Simulation summary

WMo2C3 (P-6m2), at 9 GPa / DFT (r2SCAN) (remark: without LO-TO splitting) / ω_max(Γ) 743 cm^-1
monoclinic magnesium tungsten oxide, +0.8% biaxial strain in the (100) plane / DFT-PBEsol (remark: without LO-TO splitting) / ω_max(Γ) 898 cm^-1 [observed: unstrained MgWO4 (P2/c): highest zone-centre phonon = 917 cm⁻¹ (Raman spectroscopy)]